DFT results

We ran r2SCAN+rVV10 on tetragonal RbLiZnS2 (I-4m2) and found that its heat of formation is -1.33 eV atom⁻¹. We ran r²SCAN on trigonal Ti4Ni9Pd3 (P-3m1) and found that its density ρ is 8.74 g/cc, its energy above the convex hull of competing phases is 58 meV/atom, its cohesive energy is 5.01 eV atom⁻¹ and its density of states at the Fermi level is 0.19 per eV per atom. When K2MgGe4 (F-43m) is calculated with r²SCAN, the heat of formation is -0.15 eV atom⁻¹. When tetragonal Ni2VSi (I4/mmm) is calculated with r²SCAN, the density ρ is 7.17 g/cc, the energy above the convex hull of competing phases is 133 meV/atom, the cohesive energy is 5.04 eV atom⁻¹ and the density of states at the Fermi level is 0.68 per eV per atom. We ran r²SCAN on monoclinic Ni3Te2 (P2_1/m) and found that its excess of the DOS just below EF over the DOS just above EF is 24 % and its min(DOS just below EF, DOS just above EF) is 0.65 per eV per atom. We ran r²SCAN on tetragonal ScRe2O6 (P4_2/mnm) and found that its net magnetization is 0.00 μ_B/atom. We ran GGA-PBE on Ce2Si3B (P6/mmm) and found that its volume is 17.9 Å³/atom. We ran r²SCAN on cubic Eu2AlTaO6 (Fm-3m) and found that its modulus of rigidity is 113.3 GPa and its modulus of elasticity is 285 GPa. When monoclinic Al3CrO4(OH)4 (Pm) is calculated with r2SCAN+rVV10, the net magnetization is 0.00 μ_B/atom. We ran r²SCAN on KFe2P2 (I4/mmm) and found that its heat of formation is -0.50 eV atom⁻¹. When tetragonal MnIn2SnP4 (I-4) is calculated with HSE, the theoretical minimum direct energy gap is 1.45 eV. We ran r2SCAN+U on cubic Cs2BiCl6 (Fm-3m) and found that its heat of formation is -1.59 eV atom⁻¹. In experiments on Mg2Si (cubic, Fm-3m), the formation enthalpy is -0.2197 eV/atom. We ran GGA-PBE on orthorhombic Mg2Si (dimagnesium silicide) (Pnma) and found that its heat of formation is -0.10 eV atom⁻¹. When monoclinic K2BiScTe4 (P2/m) is calculated with HSE, the volume is 34.9 Å³/atom. Measurements on TiO2 (I41/amd) find an optical gap of 3.2 eV (the edge, not the first allowed direct transition, at room temperature, by optical absorption). When orthorhombic TiO2 (titanium(IV) oxide) (Pbcn) (start: r²SCAN) is calculated with GW (G0W0 from r2SCAN), the theoretical band gap is 3.64 eV. Measurements on V2O3F (rutile, P42/mnm) find a density of 4.57 g/cm³ (X-ray density, X-ray cell). When V2O3F (Pc) is calculated with r2SCAN+U, the density ρ is 4.55 g/cc and the energy above the convex hull of competing phases is 27 meV/atom. When orthorhombic RbCrH2O (Ama2) is calculated with r²SCAN, the density ρ is 3.43 g/cc, the energy above the convex hull of competing phases is 72 meV/atom and the cohesive energy is 3.28 eV atom⁻¹. We ran r²SCAN on tetragonal Pb2HgTiO5 (P4mm) and found that its theoretical band gap is 0.64 eV. We ran r2SCAN+rVV10 on LiClO4·3H2O (P63mc) and found that its theoretical minimum direct energy gap is 6.38 eV. When CaCuH3 (Pm-3m) is calculated with r²SCAN, the volume is 9.3 Å³/atom. We ran r2SCAN+rVV10 on monoclinic CsFeSnS4 (Cm) and found that its density ρ is 3.46 g/cc, its energy above the convex hull of competing phases is 131 meV/atom and its cohesive energy is 3.79 eV atom⁻¹. We ran PBEsol+DMFT at 600 K with a fixed double counting, paramagnetic on TiFeNiAl (P4/nmm) (double counting: fixed, kelvin: 600) and found that its DMFT bandgap Eg in the PM phase is 0.0 eV, its mass enhancement m*/m from DFT+DMFT is 1.3, its DMFT Sommerfeld coefficient per mole of formula units is 7.3 mJ/(mol K²), its largest screened local moment along one axis from paramagnetic DMFT is 0.2 μ_B and its highest DMFT-calculated instantaneous local moment along the quantization axis is 1.66 μ_B. When tetragonal Cu2MoSe4 (I-42m) is calculated with DD-r2SCANH with spin-orbit coupling, the theoretical band gap is 1.63 eV. When hexagonal NaLi2As (P6_3mc) is calculated with r2SCAN+rVV10, the net magnetization is 0.00 μ_B/atom. We ran r²SCAN on rhombohedral PbHfF6 (R-3) and found that its heat of formation is -3.47 eV atom⁻¹. Experimentally, Li2ZrCl6 (phase not stated) has a density of 2.5 g/cm³ (298 K). We ran r²SCAN on Li2ZrCl6 (P-31m) and found that its density ρ is 2.68 g/cc, its energy above the convex hull of competing phases is 30 meV/atom and its cohesive energy is 3.93 eV atom⁻¹. We ran r2SCAN+rVV10 on triclinic Na2Si5B50O18 (P1) and found that its volume is 8.6 Å³/atom. When orthorhombic Sr2La2O5 (Cmcm) is calculated with r²SCAN, the density ρ is 5.62 g/cc and the cohesive energy is 6.16 eV atom⁻¹. When trigonal Ni4B3N3 (P3m1) is calculated with r²SCAN, the volume is 7.9 Å³/atom. We ran GLLB-SC on tetragonal BaTe2 (barium ditelluride) (I4/mcm) and found that its theoretical minimum direct gap minus fundamental gap from GLLB-SC is 0.75 eV. When trigonal Sr3MnNb2O9 (P321) is calculated with r2SCAN+U, the volume is 13.2 Å³/atom. We ran r²SCAN on orthorhombic LaPt2Be2 (Fddd) and found that its heat of formation is -0.90 eV atom⁻¹.